Calculated properties

r2SCAN+D4 predicts that Hg2ICl (space group I4mm, #107) has a density ρ of 7.24 g/cm^3 and a signed distance to the hull of all other phases (positive above) of 12 meV per atom. DFT-r2SCAN gives CeOsAsN (space group P4/nmm, #129) a density ρ of 10.13 g/cm^3, a signed distance to the hull of all other phases (positive above) of 44 meV per atom, a cohesive energy of 5.91 eV per atom and a density of states at the Fermi level of 0.34 per eV per atom. r2SCAN+U gives tetratitanium heptoxide (space group C2/m, #12) a computed minimum direct band gap of 0.61 eV. DFT-r2SCAN predicts that orthorhombic silicon disulfide (space group Ibam, #72) has a ΔEf of -0.76 eV per atom. Experiment gives it a formation enthalpy of -250.6 kJ/mol (298 K). an independent-particle absorption spectrum (r2SCAN, shifted to HSE06's gap) predicts that InBO2 (space group P63/m) has an optical birefringence at 589 nm of 1.391, a refractive index n (λ = 589 nm) of 2.37 and a computed absorption onset offset E_onset − Eg of 0.15 eV. DFT-r2SCAN predicts that monoclinic GaAlO3 (space group C2/m, #12) has an electron DOS mass of 0.35 m0, a smallest principal value of the conduction-band effective mass tensor of 0.32 m0, an electron effective mass in the heaviest direction of 0.38 m0, a splitting between the lowest and next conduction bands at the conduction band minimum of 2.31 eV, a hole DOS mass of 4.73 m0 and a lowest hole effective mass in any crystal direction of 2.16 m0. DFT-HSE06 gives KBF4 (space group F-43m) a computed band gap of 9.30 eV. DFT-r2SCAN predicts that RhIrAl2 (space group P4/mmm, #123) has a density ρ of 10.90 g/cm^3, a signed distance to the hull of all other phases (positive above) of -1 meV per atom, a cohesive energy of 6.04 eV per atom and a density of states at the Fermi level of 0.26 per eV per atom. r2SCAN+rVV10 predicts that LiTlI2 (space group I4/mcm, #140) has a net magnetic moment μ of 0.00 Bohr magnetons per atom. rev-vdW-DF2 predicts that NaSnP (space group P63mc, #186) has a computed band gap of 0.54 eV. In the lab, it shows a band gap of 0.95 eV (powder, diffuse reflectance). DFT-r2SCAN gives Ca2Hg2Te (space group R-3m, #166) an rms Fermi velocity of 5.77 10⁵ m/s and a middle plasma frequency divided by the lowest of 1.0. r2SCAN+rVV10, from the optical spectrum gives MoOClF (space group Immm, #71) a plasma frequency ωp of the free electrons of 3.63 eV.